formula  symmetry  case  method  remark  result  lab value
bismuth tellurochloride  Pnma, No. 62  -  r2SCAN+rVV10  without LO-TO splitting  highest Γ-point phonon frequency 180 cm⁻¹  -
Li2MgSiS4  Pna21  -  r2SCAN  -  magnetization M 0.00 μ_B/atom  -
PtTe (platinum telluride)  R-3m, No. 166  -  r2SCAN  -  line resistivity at 8 nm linewidth and 300 K (square cross-section, r2SCAN) 23.2 μΩ cm  -
bismuth selenochloride  Pnma, No. 62  -  r2SCAN  -  electronic dielectric constant 8.40  -
K3BiOSe3  R3m, No. 160  -  r2SCAN  -  mass per unit volume 3.99 g/cc; energy relative to competing phases 152 meV per atom; cohesive energy per atom 2.97 eV per atom  -
LiCdGa intermetallic  P63/mmc, No. 194  -  r2SCAN  -  volume 18.6 Å³ per atom  -
sodium manganese trifluoride  Pnma, No. 62  -  r2SCAN+U  -  K_0 67 GPa  -
LuCo3O6 (lutetium cobalt oxide)  Cmcm, No. 63  -  r2SCAN  -  theoretical minimum direct energy gap 1.81 eV  -
La3Th5P8  R-3m  -  PBEsol, Reuss's bound at 300 K  -  PBEsol-calculated K_Reuss at 300 K 100.7 GPa  -
SrSbI  P4/nmm, No. 129  -  r2SCAN+rVV10  -  volume 33.6 Å³ per atom  -
CsBrCl4  C2/m  -  r2SCAN  -  volume 33.6 Å³ per atom  -
SrBi2O6  P-31m  -  a calculation of effective masses (r2SCAN on HSE06's structure, without spin-orbit coupling)  -  effective hole mass m_h* along the direction of smallest mass 3.00 mₑ; m_h* along the heaviest direction 8.91 mₑ; splitting between the top two valence bands at the VBM 0.42 eV; closest approach in energy of the next band to the lowest conduction band in the vicinity of the CBM 2.30 eV; minimum energy spacing between the highest and second-highest valence bands near the band edge 0.07 eV  -
sodium bismuth sulfide  Fd-3m, No. 227  -  r2SCAN, averaged at 300 K  -  average effective mass of holes 1.80 mₑ  -
NaAgAs2Te4  R-3m, No. 166  -  HSE06  -  theoretical energy band gap 0.68 eV  -
lead(II) chloride  P-3m1, No. 164  -  r2SCAN+rVV10  -  volume 30.7 Å³ per atom  PbCl2 (Pnma): volume = 25.91 Å³/atom (diffraction)
Cs2CaSnH6  P4mm  start: HSE06  GW (G0W0@HSE06)  -  theoretical energy band gap 1.36 eV  -